Simulation summary

At the r²SCAN level, HfTaNi6 (P-6m2, hexagonal) shows an electronic density of states near the Fermi level (within about 0.2 eV) of 0.427 states/eV per atom.
At the SCAN level, TlNaCdSnS4 (I-4, tetragonal) shows an electron effective mass m* of 0.55 m₀.
According to GGA-PBEsol, Mg2TiSnO6 (R3, rhombohedral) has an electron effective mass m* of 0.78 m₀.
At the GGA-PBEsol level, Nb2MoRu4Rh (P4/mmm, tetragonal) shows a volume per atom of 15 Å^3/atom.
At the GGA-PBEsol level, SrMgSi (F-43m, cubic) shows a volume per atom of 28 Å^3/atom.
At the r²SCAN level, Pb2Hg2Se3Te (P3m1, trigonal) shows a hole eff. mass (directional harmonic avg.) of 0.571 m₀.
According to PBEsol+SOC, CoSnF6 (R-3) has a maximum spin magnetic moment on a single atom of 2.682 μ_B and a magnitude of the largest atomic orbital magnetic moment of 0.170 μ_B.
According to GGA-PBEsol, La2CdAl7 (P4mm, tetragonal) has a volume per atom of 21 Å^3/atom.
According to GGA-PBEsol, 6H-SiC (remark: without LO-TO splitting) has a highest phonon wavenumber at q = 0 (without LO–TO splitting) of 931 1/cm. When SiC (3C (zinc blende), F-43m) is measured, the highest zone-centre phonon is 797.5 cm⁻¹ (292 K, FTIR reflectance).
According to GGA-PBEsol, LaNi2PN (Cmcm, orthorhombic) has a bulk elastic modulus of 172 GPa.
According to r²SCAN, TaRhIrAl (Pmmm, orthorhombic) has an electronic density of states near the Fermi level (within about 0.2 eV) of 0.635 states/eV per atom, an average v_F of 4.200 10⁵ m/s, a polycrystalline shear modulus in the Voigt-Reuss-Hill approximation of 84.47 GPa, a Young's modulus E in the Hill approximation of 227.7 GPa, an isotropic Poisson ratio (VRH) of 0.348 and an aggregate compressional wave velocity V_P of 5.090 km s⁻¹.
According to rVV10, ScSnTe3 (P-31m, trigonal) has a volume per atom of 34 Å^3/atom.
At the EAM (force field) level, Ti3Cu (Pm-3n) shows a polycrystalline shear modulus in the Voigt-Reuss-Hill approximation of 26.42 GPa, a Young's modulus E in the Hill approximation of 72.61 GPa, a C11 of 210.5 GPa, a C12 of 38.65 GPa, a C44 of 8.55 GPa and an isotropic Poisson ratio (VRH) of 0.374.
According to HSE, MoVTe4 (P-6m2, hexagonal) has a theoretical band gap of 0.6 eV.
According to DFT-LDA, CoSbS4 (C2/m, monoclinic) has a theoretical E_g (direct) of 0.929 eV.
At the PBEsol+D3 level, ClF3 (Cmc21, orthorhombic) shows a volume per atom of 14 Å^3/atom. When ClF3 (P21/c) is measured, the volume is 16.09 Å³/atom (diffraction).
According to r²SCAN, Zr2Ti2SnSb (I4mm, tetragonal) has a ΔE_f of -0.6 eV per atom.
At the GGA-PBEsol level, Ba2Zn4Al2SiGe (Amm2) (-0.75% uniaxial strain along [001]) shows a lowest zone-centre optic mode frequency (negative when imaginary) of 52.13 1/cm.
At the GGA-PBEsol level, Zr4PtZn (Cmmm, orthorhombic) shows a ΔE_f of -0.4 eV per atom.
At the DFT-LDA level, ZnIn2SnAs4 (I-42m, tetragonal) shows a ΔE_f of -0.2 eV per atom.
At the PET-OMat-S (machine-learned potential) level, LuSc2In2N5 (Imm2, orthorhombic) shows a ΔE_f of -1.1 eV per atom.
According to GGA-PBEsol, Gd2CN2O2 (P-3m1, trigonal) has a maximum spin magnetic moment on a single atom of 6.773 μ_B.
At the r²SCAN level, Al5As2Sb3 (I-4m2) (+1% biaxial strain in the (001) plane) shows a lowest zone-centre optic mode frequency (negative when imaginary) of 58.22 1/cm, a directionally averaged lattice thermal conductivity κ_L at 300 K of 38.54 W/m-K, a lattice thermal conductivity perpendicular to the c axis at 300 K of 45.22 W/m-K and a Tr(κ_L)/3 at 300 K with zero isotopic mass variance of 39.67 W/m-K.
According to DFT-LDA, LiMgAs (F-43m, cubic) has a theoretical band gap of 1.3 eV.